Formula  Symmetry  Case  Method  Remark  Calculated E$_{gap}$ [eV]  experiment
InGa2N3  I-4m2  -  SCAN+rVV10  -  1.0  -
Sn$_2$Cu$_2$Ni$_3$Co  Fmmm, No. 69  external pressure of 6 GPa  AM05  -  0.0  -
Ga$_2$In$_3$P$_4$Sb  R3m, No. 160  -0.8% (0001) biaxial strain  r2SCAN meta-GGA  -  0.0  -
RaSrPd2O6  P3m1  -  r2SCAN meta-GGA  -  1.8  -
strontium disulfide  Immm, No. 71  -  r2SCAN meta-GGA  -  0.9  SrS2 (C2/c): band gap 2.47 eV (nanostructure, diffuse reflectance)
Ga$_2$AsSb  Cm, No. 8  -3% [100] uniaxial strain  r²SCAN+D4  -  0.5  unstrained GaAs0.5Sb0.5 (alloy, F-43m): band gap 0.81 eV
ScIn2N3  P-3m1  -0.75% biaxial strain in the (0001) plane  TASK  -  2.1  -
Bi$_2$AlIn  R3m, No. 160  -  TPSS  -  0.0  -
Ga2NAs  R3m  at 3 GPa  HSE06 hybrid DFT  -  0.0  -
Na2Pb2S3  C2/m  +0.75% uniaxial strain along [001]  HSE06 hybrid DFT  -  1.9  -
WMoNb$_8$  P-1, No. 2  -  DFT (PBEsol)  -  0.0  -
tetragonal yttrium niobate  I4$_1$/a, No. 88  +2.4% equibiaxial strain in (001), other strain components zero  DFT (PBEsol)  -  3.8  unstrained YNbO4 (monoclinic fergusonite, C2/c): band gap 4.56 eV (powder, 300 K, diffuse reflectance)
beta-gallium telluride  -  -  HSE06+D3  -  1.0  GaTe (P63/mmc): smallest direct gap 1.45 eV (film, optical transmission)
Hg$_2$Be$_3$Se$_3$Te$_2$  Cm, No. 8  -  GW (G0W0@PBEsol)  -  1.1  -
Tl3AsSe3  R3m  at 1.5 GPa  HSE03  -  0.9  Tl3AsSe3 (R3m) at ambient pressure: band gap 1.3 eV
L12 Pt$_3$Fe  -  +1.5% [110] uniaxial strain  TPSS  not the ground state  0.0  -
Pt5GeSi3  Amm2  on the lattice of Pt5PdSi3  DFT (PBEsol)  -  0.0  -
IrMnHf$_2$  Fm-3m, No. 225  -  r²SCAN-L  -  0.0  -
VK$_2$Br$_3$F  Immm, No. 71  with the lattice vectors of K$_2$VCl$_3$F  HSE06 hybrid DFT  -  2.9  -
Pb$_2$Se$_3$S  R-3m, No. 166  -  HSE06 hybrid DFT  doubtful  0.2  -
SnHgZn$_2$S$_4$  Pmm2, No. 25  -  DFT (PBEsol)  -  0.0  -
BC8 silicon  -  external pressure of 4.5 GPa  TPSS  -  0.0  Si (BC8, Ia-3) at ambient pressure: band gap 0.03 eV (direct)
MoTi$_3$Si$_2$  Cmmm, No. 65  -  HSE06 hybrid DFT  -  0.0  -
BiRb$_2$KF$_6$  R3, No. 146  -  HSE06 hybrid DFT  -  6.2  -
NbTaTi$_2$Ge$_4$As$_4$  I4mm, No. 107  -  r2SCAN meta-GGA  -  0.0  -
Pt$_2$Hf$_2$Se$_7$Te  Pm, No. 6  -  HSE06+D3(BJ)  doubtful  0.2  -
AlGaBaS$_4$  P4/nbm, No. 125  -  r2SCAN meta-GGA  -  3.2  -
NbAu$_3$S$_3$Te  R3m, No. 160  -  r2SCAN meta-GGA  -  0.9  -
MoAs2  C2/m  -  HISS  -  0.0  band gap 0 eV (a metal, no gap)
TaNb$_4$CN$_4$  P-6m2, No. 187  -  DFT (PBEsol)  -  0.0  -
cubic perovskite strontium ferrate(IV)  Pm-3m, No. 221  -  v2-sregTM  -  0.0  SrFeO3 (Pm-3m): band gap 0.0 eV (film, ellipsometry)
Au$_3$Na$_2$CsBr$_6$  C2/m, No. 12  -  HSE06 hybrid DFT  -  4.1  -